DFT results

We ran LDA on In3Ga4P2As5 [Cm] and found that its volume is 23.7 Å^3/atom.
When Rb2FeH4 [I4/mmm] is calculated with r2SCAN, the volume is 21.0 Å^3/atom.
When Ag5Cu [Cm, No. 8] is calculated with PBEsol, the volume is 15.9 Å^3/atom.
We ran SOGGA on AuSO4 [I-4, No. 82] and found that its volume is 13.4 Å^3/atom. In experiments on AuSO4 (Pbca), the volume is 14.71 Å³/atom (diffraction).
We ran r2SCAN+D3(BJ) on ZrBr2I2 [C2/c, No. 15] and found that its volume is 36.8 Å^3/atom.
When SrMg6AlIn [P4mm, No. 99] is calculated with HSE06, the volume is 25.2 Å^3/atom.
We ran r2SCAN on Sc2AsPO6 [R3m, No. 160] and found that its volume is 14.5 Å^3/atom.
We ran PET-OMAD-S (machine-learned potential) on CaCu2Pd2Zn2 [Imm2, No. 44] and found that its volume is 15.1 Å^3/atom.
We ran PBEsol on Ta4Au [Fmmm, No. 69] and found that its volume is 17.5 Å^3/atom.
We ran SevenNet-l3i5 (machine-learned potential) on LuCuCoAs2 [F222] and found that its volume is 16.3 Å^3/atom.
When V6RhNi [Pm-3, No. 200] is calculated with HSE06, the volume is 12.7 Å^3/atom.
We ran r2SCAN on Ca3Mg2NbO6 [C2, No. 5] and found that its volume is 11.9 Å^3/atom.
When Hg3SSe2 [Cc, No. 9] is calculated with Stillinger-Weber (force field), the volume is 27.1 Å^3/atom.
When Lu2Ge2O7 [C2/m, No. 12] is calculated with r2SCAN, the volume is 13.6 Å^3/atom. In the lab, Lu2Ge2O7 (P41212) shows a volume of 12.43 Å³/atom (diffraction).
We ran r2SCAN+D3(BJ) on InGa2TeSe2 [Cm] and found that its volume is 28.2 Å^3/atom.
When Fe2Pd6Cu [Fmmm, No. 69] is calculated with EAM (force field), the volume is 13.8 Å^3/atom.
When Y2STeSe [Cm, No. 8] is calculated with MACE-MPA-0+D3(BJ) (machine-learned potential), the volume is 28.3 Å^3/atom.
We ran HSE06 on YSc5Rh3Pd3 [Imm2, No. 44] and found that its volume is 17.8 Å^3/atom.
When AuCuF6 [P21/c] is calculated with PBEsol, the volume is 14.2 Å^3/atom.
We ran PBEsol on Cu2C2N2TeS [Pm, No. 6] and found that its volume is 19.5 Å^3/atom.
We ran PET-OMAD-S (machine-learned potential) on In3Bi3Se3S5 [P1, No. 1] and found that its volume is 27.7 Å^3/atom.
When ZrSn2S5Se [Cm, No. 8] is calculated with PET-OMat-S+D3(BJ) (machine-learned potential), the volume is 23.1 Å^3/atom.
We ran PET-MAD-S 1.6 (machine-learned potential) on Hg3S2Se [Cmc21, No. 36] and found that its volume is 27.3 Å^3/atom.
When alpha-ZrNI is calculated with rev-vdW-DF2, the volume is 24.3 Å^3/atom.
When RuSn2 [I4/mcm, No. 140] is calculated with OFR2, the volume is 19.3 Å^3/atom. Experimentally, RuSn2 (I4/mcm) has a volume of 19.37 Å³/atom (diffraction).
We ran MACE-MPA-0 (machine-learned potential) on Ba2SrIrO6 [C2/m, No. 12] and found that its volume is 16.2 Å^3/atom. Experiment gives Ba2SrIrO6 (R-3m) a volume of 15.63 Å³/atom (298 K, diffraction).
We ran rVV10 on HfPt3Se8 [C2/m, No. 12] and found that its volume is 23.6 Å^3/atom.
We ran LDA on Cu2SbPS6 [Cm] and found that its volume is 19.5 Å^3/atom.
When BeZn3Se2S2 [Cmm2] is calculated with PBEsol, the volume is 19.3 Å^3/atom.
We ran MEAM (force field) on TiV5 [Cmmm, No. 65] and found that its volume is 14.4 Å^3/atom.
We ran PBEsol on HfNbCN [P3m1, No. 156] and found that its volume is 11.2 Å^3/atom.
When MnAl3 [P42/mnm] is calculated with MACE-MPA-0 (machine-learned potential), the volume is 16.1 Å^3/atom.